Crystal & Symmetry & Case & Theory & Remark & Result & lab value \\
\hline
monoclinic PdPtGe & Cm & lead incorporated on the germanium sublattice (PbGe) (next to 4 Pd and 5 Pt), 1 in 9 & r²SCAN & doubtful: it includes the strain energy of another functional's geometry & energy of substitution 1.73 eV & - \\
hexagonal close-packed Ag & - & (10-10) surface, 7.5 Å film & r²SCAN & doubtful & DOS near E_F (about ±0.2 eV) 0.263 states/eV per atom & - \\
tetragonal Fe2Ni & I4/mmm & neutral vacancy on the iron sublattice (VFe), under -0.5% of biaxial strain in the (001) plane, 27-atom cell & r2SCAN+rVV10 & - & DOS near E_F (about ±0.4 eV) 0.612 states/eV per atom; spin polarization near the Fermi level -55.79 %; total magnetization of the cell 51.26 μ_B; maximum local spin moment 2.837 μ_B & - \\
AuCu I & - & (110) surface, 8.2 Å film & GGA-PBE & - & average nearest-neighbor distance ⟨d_NN⟩ 2.678 Å; film thickness t from the outermost nuclear positions 6.183 Å; shortest interatomic contact 2.660 Å & - \\
rhombohedral NaLi2AgCl4 & R3m & - & PET-OMat-S (machine-learned potential) & - & bulk modulus K 30 GPa & - \\
KF & - & (001) film, about 14 Å thick & LDA & - & ionization energy 6.37 eV & - \\
orthorhombic ordered Sn0.25Si0.25Ge0.5 & Fmm2 & - & MS2 & - & average volume per atom 19.7 Å³/atom & - \\
trigonal InGaNSb & P3m1 & (11-20) surface, 5.8 Å film & GGA-PBEsol & - & surface energy σ 0.41 J m⁻² & - \\
rhombohedral ordered MgS0.5Se0.5 & R3m & (11-20) surface, 6.2 Å film & PBEsol+D3(BJ) & - & ionization energy 5.84 eV & - \\
LaYNb2O8 & C2 & - & MACE-MPA-0+D3(BJ) (machine-learned potential) & - & bulk modulus K 130 GPa & - \\
trigonal PtS2 & P-3m1 & - & r²SCAN & doubtful: so small a gap may close between the k-points & theoretical band gap E_g 0.09 eV & band gap 0.7 eV (powder, quoted from Hulliger) \\
monoclinic ZrPt3Si4 & Pm & niobium incorporated on the zirconium sublattice (NbZr), under -3% of biaxial strain in the (001) plane (on the ordered crystal's own axes), 1 in 4 & GGA-PBE & doubtful: it includes the strain energy of another functional's geometry & energy of substitution -0.14 eV & - \\
A15 Nb3Ga & - & silicon incorporated on the gallium sublattice (SiGa), 1 in 8 & GGA-PBE & - & unit-cell parameter a 5.168 Å; average bond length at the dopant site (12 nearest neighbors) 2.842 Å; atomic volume change ΔΩ/Ω_0 -0.433 % & - \\
BaZnF4 & Cmc21 & (010) surface, 14.6 Å film & r²SCAN & - & ionization energy 7.54 eV & - \\
monoclinic SrAg4PbO4 & C2 & nitrogen incorporated on the oxygen sublattice (NO) (3-fold site), 1 in 12 & r2SCAN+rVV10 & doubtful: it includes the strain energy of another functional's geometry & energy of substitution 4.03 eV & - \\
InGa2SbAs2 & P3m1 & (11-20) surface, 6.4 Å film & r²SCAN & doubtful: it includes the strain energy of another functional's geometry & surface energy σ 0.59 J m⁻² & - \\
monoclinic ordered Ge0.4Si0.6 & C2/m & (001) surface, 16.0 Å film, hydrogen-capped & GGA-PBEsol & - & excess energy per unit surface area vs. the bulk and free H2 molecules 0.410 J m⁻² & - \\
orthorhombic ordered InP0.5As0.25Sb0.25 & Pmm2 & neutral phosphorus-on-indium antisite (PIn) (next to 1 As, 2 P and 1 Sb), 32-atom cell, from the pure elements & GGA-PBEsol & - & formation energy 1.92 eV & - \\
tetragonal ordered Ga0.8Al0.2P & I-4m2 & - & PET-MAD-S 1.6 (machine-learned potential) & without LO-TO splitting & top zone-centre optical mode 458 cm^-1 & - \\
tetragonal WSi2 & I4/mmm & (001) surface, 15.7 Å film & AM05 & - & E_vac − E_F 4.47 eV & WSi2 (I4/mmm): work function 4.7 eV (approximate mid-value of reported values) \\
rosiaite (PbSb2O6) & - & neutral interstitial hydrogen (H_i), 27-atom cell & GGA-PBE & - & max. displacement of host atoms 0.268 Å & - \\
rhombohedral Cd3BeS3Se & R3m & arsenic incorporated on the selenium sublattice (AsSe), 1 in 4 & r²SCAN & - & total magnetization of the cell 0.997 μ_B; maximum local spin moment 0.252 μ_B & - \\
cubic MnSe2 & Pa-3 & (001) surface, 5.8 Å film & r²SCAN & not the ground state; doubtful: it includes the strain energy of another functional's geometry & surface energy σ -0.19 J m⁻² & - \\
orthorhombic TaW & Imma & (010) surface, 9.1 Å film & GGA-PBE & - & average nearest-neighbor distance ⟨d_NN⟩ 2.731 Å; film thickness t from the outermost nuclear positions 6.803 Å; shortest interatomic contact 2.704 Å & - \\
WGe2 & I4/mmm & (001) surface, 8.2 Å film & PW91 & doubtful: it includes the strain energy of another functional's geometry & surface energy σ 1.34 J m⁻² & - \\
HfSiO4 & I41/amd & Sb substituting for Si, 1 in 8 & GGA-PBE & - & theoretical max. energy gap near E_F 2.469 eV; theoretical ε(lowest unoccupied) − ε(highest occupied) 0.432 eV & undoped HfSiO4 (amorphous): band gap 6.0 eV \\
La4Hf2ZrO12 & R-3 & - & MACE-MPA-0 (machine-learned potential) & - & Debye temperature Θ_D from the average sound velocity 424.2 K & - \\
orthorhombic Hf4CN3 & Cmmm & neutral vacancy on the hafnium sublattice (VHf) (next to 1 C and 5 N), 32-atom cell, from the pure elements & r²SCAN & - & formation energy 2.62 eV & - \\
CoNiB & Fmmm & (110) surface, 3.6 Å film & GGA-PBEsol & - & magnetization M 0.42 μ_B/atom & - \\
zinc-blende SiC & - & gallium incorporated on the silicon sublattice (GaSi), 1 in 27 & GGA-PBEsol & doubtful: the moment doesn't fit the electron count, so bands are partly filled on this k-mesh & total magnetization of the cell 0.777 μ_B; maximum local spin moment 0.048 μ_B & - \\
spinel Na2WO4 & - & - & WC & - & average volume per atom 13.7 Å³/atom & volume 13.59 Å³/atom (298 K, diffraction) \\
monoclinic PdNiSi2 & P2_1 & - & PET-OMat-S (machine-learned potential) & without LO-TO splitting & top zone-centre optical mode 328 cm^-1 & - \\